Computed values

Formula	Symmetry	System	Method	Remark	Result	observed
manganese gallium nitride	P4/mmm	-	optB86b-vdW	not the ground state; doubtful: the cells may be in different spin or electronic states, so their differences needn't come from the stated change	D(E) averaged from about 0.4 eV below to about 0.4 eV above E_F 0.956 states/eV per atom; largest local magnetic moment (spin contribution) 1.652 μB	Mn3GaN (cubic, Pm-3m): ordered moment 2.34 μB (for Mn, 4.2 K)
palladium(II) selenide	P4₂/m	(001)-plane biaxial strain: +3%, cell clamped out of plane	DFT-PBE	-	energy difference ΔE with respect to the unstrained lattice 20.76 meV atom⁻¹; avg. in-plane stress (+ = tension) 5.087 GPa	-
Li₂TaNbO₆	R3	P = 4 GPa	r2SCAN+rVV10	-	m_h* (harmonic average over directions) 2.288 m₀	-
rutile hafnium oxide	-	-	SevenNet-0 (machine-learned potential)	-	elastic constant C44 90.96 GPa	-
Sn₂S₃Te	C2	P = 1 GPa	DFT-r2SCAN	-	calculated direct gap E_g,dir 1.667 eV	-
SiAsCl	Ima2	P = 1 GPa	PBE+D3(BJ)	-	m_h* (harmonic average over directions) 1.200 m₀	-
Pb₃ZrTi₂O₉	Pmm2	+1% (001) biaxial strain	DFT-r2SCAN	doubtful	m_h* (harmonic average over directions) 0.557 m₀	-
Ba4Zr3SnO12	P4/mmm	+1% biaxial strain in the (001) plane	rigid-ion Morse (force field)	-	energy difference ΔE with respect to the unstrained lattice 3.436 meV atom⁻¹; avg. in-plane stress (+ = tension) 3.676 GPa	-
NiCoAl	F4̄3m	-1.5% (001) biaxial strain	PET-OMat-S (machine-learned potential)	-	volume per atom 13.5 A^3/atom	-
Ni₄MgGa	P6̄m2	P = 10 GPa	DFT-PBEsol	-	calculated electronic band gap 0.00 eV	-
Zr₄HfO₁₀	Immm	P = 3 GPa	DFT-PBEsol	-	calculated electronic band gap 3.39 eV	-
Ge₅Si₃	R3m	+3% (0001) biaxial strain	DFT (LDA)	-	energy difference ΔE with respect to the unstrained lattice 21.36 meV atom⁻¹; avg. in-plane stress (+ = tension) 5.142 GPa	-
MgSnZn₂O₄	P4̄2m	+0.8% [001] uniaxial strain	PBE+D3	doubtful	m_e* 0.52 m₀	-
β-BiPd	-	+1% [100] uniaxial strain	DFT-PBE	-	unit-cell edge length a 9.012 angstrom; b 7.286 angstrom; c 10.72 angstrom; ρ 11.90 g/cm^3; average distance from each atom to its closest neighbor 2.903 angstrom; min. Bi–1NN distance 2.882 angstrom	BiPd (Cmc21): a = 8.707, b = 7.203, c = 10.662 Å (diffraction, on the paper's own axes); unstrained BiPd (sobolevskite, P63/mmc): density 11.88 g/cm³ (X-ray density)
ScPb₂TaO₆	Amm2	-0.5% [001] uniaxial strain	MACE-MPA-0 (machine-learned potential)	-	volume per atom 14.2 A^3/atom	-
Ga	Cmce	-1.6% uniaxial strain along [010]	DFT-r2SCAN	-	D(E) averaged from about 0.2 eV below to about 0.2 eV above E_F 0.202 states/eV per atom	-
MgCd₂Te₃	P3m1	under uniaxial strain of +2.4% in the [112̄0] direction, other dimensions fixed	GLLB-SC	-	calculated direct gap E_g,dir 1.829 eV	-
Ni4GeSi	Pmmn	+0.8% uniaxial strain along [010]	DFT-PBE	-	volume per atom 11.5 A^3/atom	-
Rb₅NaSe₃	P6̄2m	-	DFT-PBE	-	m_e* 0.27 m₀	-
Li₄CaZnSn₂	R3̄m	keeping the Li₄CaCdSn₂ lattice	vdW-DF-cx	-	D(E) averaged from about 0.2 eV below to about 0.2 eV above E_F 0.300 states/eV per atom	-
luzonite-type AlGa₃As₄	-	-	DFT-PBE	-	ΔE_f -0.38 eV atom⁻¹	-
Sn₅Ge₄Si	Cm	+2% [010] uniaxial strain	DFT-PBEsol	-	D(E) averaged from about 0.2 eV below to about 0.2 eV above E_F 0.082 states/eV per atom; energy difference ΔE with respect to the unstrained lattice 2.408 meV atom⁻¹; axial stress under uniaxial loading (tensile positive) 1.441 GPa	-
GaGe	F4̄3m	keeping the SnGe lattice	DFT-PBEsol	-	elastic constant C44 11.54 GPa	-
MoPtS₄	P3̄m1	+2% [0001] uniaxial strain	PBE+D3(BJ)	-	mean strain normal to the load axis -0.161 %	-